Computed values

crystal	space group	system	functional	remark	result	expt.
antifluorite Li2S	Fm-3m	(111) surface, 9.9 Å film	TPSS	doubtful: it includes the strain energy of another functional's geometry	surface energy 0.35 J/m²	-
(0001)-oriented Rh3Si2 surface	P-3m1, No. 164	20.2 Å film	optB88-vdW	-	work function 4.99 eV	-
(100)-oriented Sr2MgB2O6 surface	C2/m, No. 12	8.0 Å film	DFT-PBE	-	mean distance to the nearest neighbour 1.665 Å; distance between the film's outermost nuclei 7.768 Å; shortest distance between two atoms 1.351 Å	-
tetradymite-type Bi2Te2Se	-	-	HSEsol	-	calculated smallest direct gap 0.582 eV	band gap = 0.28 eV (kawazulite, rhombohedral tetradymite-type, 295 K, infrared transmission)
(11-20)-oriented Hg2AsI surface	R3m, No. 160	6.7 Å film	DFT-PBE	-	calculated smallest direct gap 1.930 eV	-
ordered Zn0.25Cd0.75S	Cm, No. 8	neutral V_S (site 1 of 4), 32-atom cell, from the pure elements	DFT (LDA)	-	formation energy 2.96 eV	-
(010)-oriented ordered Mg0.25Zn0.75O surface	Amm2, No. 38	11.9 Å film	DFT-PBEsol	-	ionization energy 5.93 eV	-
AlB2-type TaB2	P6/mmm	(11-20) surface, 7.7 Å film	DFT-PBEsol	-	work function 4.82 eV	TaB2 (P6/mmm): work function = 4.09 eV (298 K)
BaSrHf2O6	I-42m, No. 121	-	MACE-MPA-0 (machine-learned potential)	-	lowest optical phonon at the zone centre (negative if imaginary) -40.52 cm⁻¹	-
(010)-oriented ordered Cd0.5Zn0.5O surface	Pmn21, No. 31	18.3 Å film	HSE03	-	ionization energy 6.10 eV	-
Ba3SrCo4O12	Pm	-	MACE-MPA-0 (machine-learned potential)	-	bulk modulus 72 GPa	-
NbWMo2S8	Pmm2	neutral S vacancy (next to 2 Mo and 1 Nb), 24-atom cell	PBE+D3(BJ)	-	mean outward shift of the defect site's first shell of neighbours -0.023 Å; largest shift of a host atom 0.055 Å	-
L10 titanium monoaluminide	-	B_Al, 25% B	DFT-PBE	-	density of states within about 0.4 eV of the Fermi level 0.800 states/eV per atom	-
HfPtS4	P2/m	sheet, 2 layers	r2SCAN+D3(BJ)	doubtful: the cells may differ in a second way, such as a distortion that only some of them made, so their differences needn't come from the stated change	calculated band gap 1.24 eV	-
Cd4I3Br3Cl2	-	sheet	DFT-PBE	doubtful: the cell and its end members may not have kept one structure	energy of mixing from Cd2I3Cl and Cd2Br3Cl as such sheets 0.641 meV/atom	-
ordered FeGa1.5Al1.5	P2/m, No. 10	-	DFT-PBE	-	lattice constant a 6.275 Å; lattice constant b 6.482 Å; lattice constant c 6.285 Å	-
BaGeF6	R-3m	(11-20) surface, 3.7 Å film	PBE+D3	-	surface energy 0.37 J/m²	-
(010)-oriented Ag2CuSn surface	P21/m, No. 11	6.9 Å film	DFT-PBE	-	calculated band gap 0.00 eV	-
MoTaS2Se2	P3m1, No. 156	-	PBE+D3(BJ)	-	lattice constant a 3.289 Å; lattice constant c 12.34 Å	-
LiRuGa4	P4/mmm, No. 123	neutral V_Ga, 24-atom cell, from the pure elements	MACE-MPA-0 (machine-learned potential)	-	formation energy 1.12 eV	-
thortveitite-type manganous pyrophosphate	-	-	HSE03	-	largest spin moment on one atom 4.627 μB	-
(110)-oriented tantalum tetratelluride surface	P4/mcc, No. 124	13.8 Å film	DFT-r2SCAN	-	work function 3.97 eV	-
SnSiO4	Cmmm	(010) surface, 6.4 Å film	DFT (LDA)	-	calculated band gap 1.79 eV	-
LaBi2FeO6	R3, No. 146	Pb_Bi (6-fold site), 1 in 8	DFT-PBEsol	-	net spin moment of the cell 19 μB; largest spin moment on one atom 3.933 μB	-
(100)-oriented ZrPtGe2 surface	Pmn21, No. 31	6.1 Å film	DFT-PBEsol	-	work function 4.44 eV	-
Cr	-	(111) film, about 7 Å thick, with V for the outermost Cr	DFT-r2SCAN	-	density of states within about 0.2 eV of the Fermi level 0.988 states/eV per atom	-
Sc2Ni2Sn	P4/mbm, No. 127	-	DFT-PBE	-	formation energy -0.61 eV per atom	-
MnP	-	(001) film, about 9 Å thick, with B for the outermost P	DFT-PBEsol	doubtful: the cells may be in different spin or electronic states, so their differences needn't come from the stated change	magnetic moment 0.48 μB per atom	-
Fe2CoNi	P4/mmm	-	MEAM (force field)	doubtful: the cell is unstable against strain in DFT	bulk modulus 196 GPa	-
delta-WN	P-6m2	(11-20) surface, 10.0 Å film	DFT-PBE	doubtful: it includes the strain energy of another functional's geometry	surface energy 1.74 J/m²	-
(110)-oriented B3 aluminium phosphide surface	-	3.9 Å film	DFT-r2SCAN	-	electron affinity 3.63 eV	-
LaLuO3	P3m1	-	DFT-PBE	doubtful: the cell is unstable against strain in DFT	elastic constant C11 205.4 GPa; elastic constant C12 141.2 GPa; elastic constant C13 77.29 GPa; elastic constant C33 141.7 GPa; elastic constant C44 62.29 GPa	-